Computed values

According to r2SCAN+rVV10, 6R-PbI2 (space group R-3m, no. 166) has a magnetization M of 0.00 μB per atom. According to r²SCAN, hexagonal ZrRh3 (space group P63/mmc, no. 194) has a volume per atom of 15.3 Å3/atom. In experiments on ZrRh3 (Pm-3m), the volume is 15.14 Å³/atom (diffraction). According to r2SCAN+U fit to orders, Monte Carlo, orthorhombic CoF3 (space group Cmmm, no. 65) (transition: Néel) has a Néel temperature from energy mapping of 621 K. Experiment gives CoF3 (perovskite) a Néel temperature of 460 K. According to r²SCAN, HfZrNi2 (space group Pmma) has a magnetization M of 0.00 μB per atom. At the r2SCANh level, Si2SeS3 (space group C2) shows a magnetization M of 0.00 μB per atom. According to r²SCAN, hexagonal ZrBeGa (space group P63/mmc, no. 194) has a computed energy gap of 0.00 eV. At the PBE level, orthorhombic NdNiGa (space group Pnma, no. 62) shows a B0 of 81 GPa. According to HSE06, monoclinic AgBiO2 (space group C2/c, no. 15) has a computed smallest direct gap of 2.71 eV, a density ρ of 6.37 g/cc and a decomposition energy ΔEd (compound minus competing phases) of 38 meV per atom. According to DD-r2SCANH with spin-orbit coupling, orthorhombic SrTaO2N (space group P212121, no. 19) has a computed energy gap of 2.36 eV. When SrTaO2N (tetragonal perovskite, I4/mcm) is measured, the band gap is 2.1 eV (powder, diffuse reflectance). At the r²SCAN level, hexagonal TiWN2 (space group P63/mmc, no. 194) shows an E_form of -0.97 eV atom⁻¹. According to r2SCAN+rVV10, KNiAsO4 (space group R-3) has a volume per atom of 14.4 Å3/atom. According to HSE06, monoclinic KNaS2O7 (space group C2, no. 5) has a magnetization M of 0.00 μB per atom.